Simulation summary

When GdPd3 (Pm-3m, no. 221) is calculated with r2SCAN meta-GGA (remark: the magnetic order is undecided), the magnetic polarization J is 0.00 T, the magnitude of the spin polarization at the Fermi level is 0.00 % and the energy of the lowest non-ferromagnetic order relative to the ferromagnetic state is -1 meV per magnetic atom. Experimentally, it has a saturation moment per atom of 1.75 μB (cubic AuCu3 type, 1.8 K, isothermal magnetisation).